InTe [Fm-3m], (001) surface, 6.3 Å film by LDA => mean density of states in a window of roughly ±0.2 eV centred on EF 0.390 states/eV per atom
MgMnGe [P4/nmm], (100) surface plane, 9.7 Å film by RPBE => mean density of states in a window of roughly ±0.2 eV centred on EF 0.791 states/eV per atom, spin polarization near the Fermi level -15.01 %, largest local spin magnetic moment μ_spin 3.095 μ_B
HfNbN2 [P-6m2], (11-20) surface plane, 9.1 Å film by PBE => mean density of states in a window of roughly ±0.2 eV centred on EF 0.501 states/eV per atom
beta-WP2 by r2SCAN => mean density of states in a window of roughly ±0.2 eV centred on EF 0.163 states/eV per atom
NiZnSn2 [P-3m1], (10-10) surface plane, 3.6 Å film by PBEsol => mean density of states in a window of roughly ±0.2 eV centred on EF 0.679 states/eV per atom
Rh2CdSn [Fm-3m], (110) surface, 9.0 Å film by PBEsol (remark: doubtful) => mean density of states in a window of roughly ±0.2 eV centred on EF 0.474 states/eV per atom
CuAl2-type Zr2Ni, (101) surface plane, 8.0 Å film by LDA => mean density of states in a window of roughly ±0.2 eV centred on EF 1.258 states/eV per atom
HfZr2NbN4 [P-6m2] by PBEsol => mean density of states in a window of roughly ±0.2 eV centred on EF 0.357 states/eV per atom
Zr, (11-20) film, about 8 Å thick, with Hf for the outermost Zr by r2SCAN => mean density of states in a window of roughly ±0.2 eV centred on EF 0.973 states/eV per atom
CoNiAl2 [I4/mmm], (100) surface plane, 8.1 Å film by PBE => mean density of states in a window of roughly ±0.2 eV centred on EF 0.595 states/eV per atom, spin polarization near the Fermi level 3.42 %, largest local spin magnetic moment μ_spin 0.219 μ_B
LaFeSi [P4/nmm], (100) surface plane, 10.1 Å film by r2SCAN (remark: doubtful) => mean density of states in a window of roughly ±0.2 eV centred on EF 0.986 states/eV per atom
InAlAsSb [R3m] by r2SCAN => mean density of states in a window of roughly ±0.2 eV centred on EF 0.417 states/eV per atom, average vF 8.203 10⁵ m/s
ScNbGa2 [P4/mmm], (110) surface plane, 6.1 Å film by PBEsol => mean density of states in a window of roughly ±0.2 eV centred on EF 0.934 states/eV per atom
PdNiGe2 [Pmn2_1], (100) surface plane, 3.5 Å film by PBE => mean density of states in a window of roughly ±0.2 eV centred on EF 0.639 states/eV per atom
In3P2As [I4/mmm], (100) surface plane, 5.9 Å film by r2SCAN => mean density of states in a window of roughly ±0.2 eV centred on EF 0.708 states/eV per atom
Zr2InC MAX phase [P6_3/mmc] by PBEsol => mean density of states in a window of roughly ±0.2 eV centred on EF 0.281 states/eV per atom
YN, (001)-oriented slab, about 7 Å thick, with In for the outermost Y by r2SCAN (remark: doubtful) => mean density of states in a window of roughly ±0.2 eV centred on EF 0.169 states/eV per atom
NiCuSi [F-43m] by PBE => mean density of states in a window of roughly ±0.2 eV centred on EF 0.484 states/eV per atom, average vF 8.145 10⁵ m/s
Li2Sn5 [P4/mbm], (100) surface plane, 10.2 Å film by RPBE+D3 => mean density of states in a window of roughly ±0.2 eV centred on EF 0.432 states/eV per atom
PdNiGe [P4/nmm], (001) surface, 18.6 Å film by PBE => mean density of states in a window of roughly ±0.2 eV centred on EF 0.172 states/eV per atom
TiNbRu4Al2 [R-3m], (10-10) surface plane, 6.2 Å film by PBE => mean density of states in a window of roughly ±0.2 eV centred on EF 0.656 states/eV per atom
face-centered cubic Ni by PBEsol => mean density of states in a window of roughly ±0.2 eV centred on EF 1.639 states/eV per atom, average vF 2.886 10⁵ m/s, spin polarization near the Fermi level -79.87 %, largest local spin magnetic moment μ_spin 0.709 μ_B [experiment: ordered moment = 0.62 μB (for Ni, neutron scattering)]
TiNbN2 [P-6m2] by PW91 => mean density of states in a window of roughly ±0.2 eV centred on EF 0.474 states/eV per atom, average vF 3.579 10⁵ m/s
MgSc2Ga2 [P4/mbm], (100) surface plane, 7.2 Å film by r2SCAN => mean density of states in a window of roughly ±0.2 eV centred on EF 0.867 states/eV per atom